Calculated properties

According to HSE06+D3, S1 Tl2 (space group No. 164) has a mass per unit volume of 8.43 g/cc and an energy relative to competing phases of 18 meV atom⁻¹. As measured, S1 Tl2 (carlinite, R-3) has a density of 8.39 g/cm³ (single crystal). At the r2SCAN+rVV10 level, the (0001) surface of LiSnS2 (space group P-3m1) shows a surface energy γ of 0.36 J/m^2. At the r2SCAN+rVV10 level, Ba3 Mg1 S3 Te2(10-10) (space group No. 193) shows a surface energy γ of 0.38 J/m^2. At the PBE (five facets) level, the compound NbMo (B2) with molybdenum richness equal to 1 shows an average surface energy of 2.65 J/m^2, a work function spread of 337 meV and an average surface stress of 2.16 N/m. According to HSE06, Lu1 O4 Sb1 (space group No. 65) has a calculated band-gap energy of 3.20 eV. At the r2SCAN level, Pd4 Zn1 (space group No. 87) shows an E_f of -0.29 eV atom⁻¹. At the HSE06, with the vacuum from r2SCAN+rVV10 level, I1 S1 Y1(001) (space group No. 59) shows an ionization energy of the lowest-energy surface (HSE06) of 6.93 eV and an electron affinity (EA) from the HSE06 hybrid functional of 3.63 eV. At the r2SCAN level, As2 O6 Sr1 (space group No. 162) shows a net spin moment of 0.00 μ_B/atom. According to PBE, Cd1 La2 Pt2 (space group No. 127) has a net spin moment of 0.00 μ_B/atom. At the r2SCAN level, Cu1 Rh1 Sn1 (space group No. 194) shows a calculated band-gap energy of 0.00 eV. At the PBEsol level, B2 Ba1 Rh2 (space group No. 139) shows an E_f of -0.50 eV atom⁻¹. At the r2SCAN+rVV10 level, ordered GeSe0.5S0.5(100) (space group No. 11) shows an ionization energy (IE) calculated with a semilocal XC functional of 4.91 eV and a semi-local DFT electron affinity (EA) of 3.69 eV. In the lab, GeSe0.5S0.5 (alloy, Pnma) shows an ionisation energy of 5.6 eV (XPS).